First-principles data

When orthorhombic BaMnSbSn in Cmcm is calculated with PBEsol (remark: without LO-TO splitting), the highest Γ-point phonon frequency is 219 cm^-1. We ran r²SCAN on rhombohedral ordered InP0.5As0.5 in R3m (remark: without LO-TO splitting) and found that its highest Γ-point phonon frequency is 325 cm^-1. We ran rVV10 on triclinic Hg2I2Sb in P-1 (remark: without LO-TO splitting) and found that its highest Γ-point phonon frequency is 164 cm^-1. We ran PET-MAD-S 1.6 (machine-learned potential) on trigonal AsGa3PSb in P3m1 (remark: without LO-TO splitting) and found that its highest Γ-point phonon frequency is 353 cm^-1. We ran PBEsol on orthorhombic ordered Hg0.75Zn0.25S0.5Te0.5 in Pmm2 (remark: without LO-TO splitting) and found that its highest Γ-point phonon frequency is 252 cm^-1. We ran MACE-MPA-0 (machine-learned potential) on trigonal F6VZn in P312 (lattice fixed to that of ZnNbF6) (remark: without LO-TO splitting) and found that its highest Γ-point phonon frequency is 589 cm^-1. When tetragonal Si4SrY in I-4m2 (lattice fixed to that of SrYAl4) is calculated with r²SCAN (remark: without LO-TO splitting), the highest Γ-point phonon frequency is 390 cm^-1. When tetragonal AgIn5S4Se4 in P-42m is calculated with PET-OMat-S (machine-learned potential) (remark: without LO-TO splitting), the highest Γ-point phonon frequency is 301 cm^-1. We ran LDA on Cs2AuCl in Fm-3m (remark: without LO-TO splitting) and found that its highest Γ-point phonon frequency is 104 cm^-1. We ran PET-OMat-S (machine-learned potential) on orthorhombic CoMnNi4 in Pmm2 (at 5 GPa) (remark: without LO-TO splitting) and found that its highest Γ-point phonon frequency is 297 cm^-1. When zinc-blende aluminum nitride (at 6 GPa) is calculated with PBEsol (remark: without LO-TO splitting), the highest Γ-point phonon frequency is 679 cm^-1. Measurements on AlN (F-43m) find a highest zone-centre phonon of 646 cm⁻¹ (film, infrared spectroscopic ellipsometry). We ran r²SCAN on trigonal ordered Sn0.125Ge0.25Si0.625 in P3m1 (remark: without LO-TO splitting) and found that its highest Γ-point phonon frequency is 479 cm^-1. We ran PBEsol on tetragonal AuCdNi2 in P4/mmm (uniaxially strained by -0.5% along [100]) (remark: without LO-TO splitting) and found that its highest Γ-point phonon frequency is 231 cm^-1. We ran r²SCAN on Pd2Cl5F3 in Cm (-2.4% biaxial strain in the (001) plane) (remark: without LO-TO splitting) and found that its highest Γ-point phonon frequency is 626 cm^-1. When rhombohedral MnTa2Ti3 in R-3m is calculated with PBEsol (remark: without LO-TO splitting), the highest Γ-point phonon frequency is 373 cm^-1. We ran PBEsol on trigonal AsGa3N3Sb in P3m1 (remark: without LO-TO splitting) and found that its highest Γ-point phonon frequency is 700 cm^-1.